Calculated properties

ordered PtNiGe0.5Si1.5 in Pm, no. 6
functional: rSCAN
remark: doubtful: it includes the strain energy of another functional's geometry
E_f: -0.50 eV per atom

TiO2 in P4_2/nmc, no. 137
functional: r²SCAN
ρ: 4.494 g/cm^3
mean nearest-neighbour distance: 1.884 Å
length of lattice vector a: 3.367 Å
unit-cell edge length c: 5.205 Å
Ti-site bond length averaged over the 4 nearest neighbours: 1.884 Å
measured: TiO2 (rutile, P42/mnm): density = 4260 kg/m³, or 4.26 g/cm³ (298 K)

CdSnO3 in C2/m, -3.6% biaxial strain in the (001) plane
functional: PBEsol
volume: 13.6 Å3/atom

MnFe3 in Pmm2, +1.6% biaxial strain in the (010) plane
functional: r²SCAN
volume: 10.2 Å3/atom

Al3B5As8 in Pm, no. 6, 4 GPa
functional: LDA
DOS near E_F (about ±0.4 eV): 0.180 states/eV per atom

ZnSe, biaxially strained by -3% in the (001) plane
functional: Stillinger-Weber (force field)
remark: without LO-TO splitting
highest-frequency Γ mode without LO–TO splitting: 348 cm^-1
measured: unstrained ZnSe (zinc blende, F-43m): highest zone-centre phonon = 205 cm⁻¹ (powder, 300 K, Raman scattering)

ordered Hf0.5Zr0.5O2 in C2/m, no. 12
functional: SevenNet-0 (machine-learned potential)
volume: 14.6 Å3/atom

ordered Ta0.5Nb0.5N in Amm2, no. 38
functional: PBEsol
volume: 10.7 Å3/atom